Computed values

ordered W0.875Mo0.125 (R-3m, no. 166); Meep, on r2SCAN; image contrast of the mask's dense lines: 90.4 %; mask's best-focus shift between two pitches: 11.5 nm
CrBO3 (R-3c, no. 167); DFT (r2SCAN); volume per atom: 8.6 Å³/atom [experiment: volume = 8.59 Å³/atom (diffraction)]
AgCuInGaTe4 (I-4, no. 82); hybrid DFT (HSE06); calculated direct gap Eg^dir: 1.09 eV; density: 5.86 g/cm^3; formation energy with respect to competing phases: 6 meV atom⁻¹
Y6TeO12 (R-3, no. 148); hybrid DFT (HSE06); κL along the highest-κL direction (BTE, HSE06, 300 K): 6.87 W m⁻¹ K⁻¹